Experiment gives Zr2Pd (I4/mmm) a volume of 19.87 Å³/atom (diffraction).
Task: estimate the r2SCAN result for MoSi2-type Zr2Pd (I4/mmm).
Answer: mean atomic volume 20.1 Å^3/atom

Q: What does r2SCAN+rVV10 give for Bi2 Sr1 Zn1 (I4/mmm)?
A: The mean atomic volume is 29.3 Å^3/atom.

Task: estimate the r2SCAN result for Ga1 In3 Sn1 (P21/m).
Answer: mean atomic volume 25.3 Å^3/atom

Task: estimate the r2SCAN+rVV10 result for Br5 Ce1 Li1 (I-4).
Answer: mean atomic volume 31.8 Å^3/atom

Q: What does r2SCAN give for Ba3 Pb5 S8 (R-3m)?
A: The mean atomic volume is 29.1 Å^3/atom.

Q: What does r2SCAN give for Ir2 Lu1 Sc1 (Fm-3m)?
A: The mean atomic volume is 17.6 Å^3/atom.

In the lab, LuN (Fm-3m) shows a volume of 13.53 Å³/atom (diffraction).
Task: estimate the r2SCAN result for B1 lutetium(III) nitride.
Answer: mean atomic volume 13.3 Å^3/atom

Q: What does r2SCAN give for Ge1 Ir1 Li3 (R3m)?
A: The mean atomic volume is 13.8 Å^3/atom.

Q: What does r2SCAN+rVV10 give for Al2 Lu3 (P4/mbm)?
A: The mean atomic volume is 23.8 Å^3/atom.

Task: estimate the r2SCAN result for antiperovskite Y3InC.
Answer: mean atomic volume 23.8 Å^3/atom

Task: estimate the r2SCAN+rVV10 result for Ca1 Cl5 Nb1 O1 (P1).
Answer: mean atomic volume 23.9 Å^3/atom

Q: What does HSE06+D3 give for Ag1 Hg1 N1 O3 (Cm)?
A: The mean atomic volume is 15.5 Å^3/atom.

Q: What does r2SCAN give for LuZn3 (Pnma)?
A: The mean atomic volume is 17.2 Å^3/atom.

Q: What does HSE06+D3 give for Br1 I1 Pd1 (P21)?
A: The mean atomic volume is 27.4 Å^3/atom.

Q: What does HSE06+D3 give for As1 I2 Sc3 Se2 (Immm)?
A: The mean atomic volume is 26.1 Å^3/atom.

Q: What does PBE+D3 give for Bi1 Br2 F2 Na1 (Pmma)?
A: The mean atomic volume is 20.1 Å^3/atom.